Computed values

TaMnCoAl (space group F-43m), +0.8% biaxial strain in the (110) plane / HSE06 hybrid DFT / calculated minimum direct band gap: 1.449 eV / energy difference ΔE with respect to the unstrained lattice: 2.537 meV per atom / average in-plane normal stress (+ tensile, − compressive): 3.936 GPa
lead tin selenide (Pb<sub>5</sub>SnSe<sub>6</sub>) (space group #164), uniaxially strained by +3% along [0001] / N12-SX / calculated minimum direct band gap: 0.690 eV
naphthalene (C<sub>10</sub>H<sub>8</sub>), at a pressure of 1.5 GPa / HSE06+D3 / calculated minimum direct band gap: 3.962 eV / direction-averaged hole mass m<sub>h</sub> (harmonic mean): 1.933 m₀ [lab value: C10H8 (P21/c) at ambient pressure: band gap = 5.5 eV (upper end of the quoted range of measured gaps)]
CH<sub>8</sub>N<sub>4</sub>O<sub>4</sub>S (space group #2), at a pressure of 0.5 GPa / rVV10 / calculated minimum direct band gap: 5.165 eV
K2SnAs2 (space group Ibam), +0.8% uniaxial strain along [010] / SCAN / calculated minimum direct band gap: 1.386 eV
Tl<sub>2</sub>Ga<sub>2</sub>SeTe<sub>3</sub> (space group #42) / HSE06 hybrid DFT / calculated minimum direct band gap: 0.710 eV
A-type Y<sub>2</sub>O<sub>3</sub> (space group #164) / PBEsol0 / calculated minimum direct band gap: 6.690 eV [lab value: Y2O3 (Ia-3): band gap = 5.8 eV]
CdSiN<sub>2</sub> (space group #122), (001) plane strained biaxially by +2.4% / HLE17 / calculated minimum direct band gap: 2.683 eV